First-principles data

r2SCAN run on HfNi4Ir (F-43m) finished: calculated band gap = 0.0 eV
DD-r²SCANH with spin-orbit coupling run on K3La3Te2S4 (R-3m) finished: calculated band gap = 2.1 eV
HSEsol run on HgBaOTe (P6_3mc, No. 186) finished: calculated direct band gap = 1.51 eV, calculated band gap with SOC = 1.23 eV, ρ_calc = 7.29 g/cm^3, energy above the convex hull of competing phases = 93 meV atom⁻¹
r²SCAN+U run on VNaO2 (Pnma, No. 62) finished: largest atomic magnetic moment = 1.45 μB, magnetisation μ0M = 0.00 T, FM stabilisation energy against the most favourable competing order = -51 meV per magnetic atom; vs experiment: VNaO2 (C2/m): ordered moment 0.98 μB (powder, for V)
r²SCAN+U run on V5O6 (C2/m, No. 12) finished: magnetic moment per atom = 0.0 Bohr magnetons per atom
r²SCAN+U run on Fe2SrO4 (Ama2, No. 40) finished: magnetic moment per atom = 0.0 Bohr magnetons per atom
r²SCAN+rVV10 run on BeSO4·4H2O (P-4m2, No. 115) finished: ΔHf = -1.4 eV per atom; vs experiment: BeSO4(H2O)4 (I-4c2): formation enthalpy -2423.8 kJ/mol (298 K)
DD-r²SCANH with spin-orbit coupling run on Li4K2Te3 (I4/mmm, No. 139) finished: calculated band gap = 4.1 eV
r2SCAN run on TlKSe2 (I4/mcm, No. 140) finished: magnetic moment per atom = 0.0 Bohr magnetons per atom
HSE06 run on ZrNF (R-3m, No. 166) finished: calculated direct band gap = 3.41 eV
PBE run on Os3ScB4 (Cmcm, No. 63) finished: V/N = 11 Å³/atom; vs experiment: volume 10.68 Å³/atom (diffraction)
HSE06 run on SnCaNaK (P-3m1, No. 164) finished: calculated direct band gap = 0.26 eV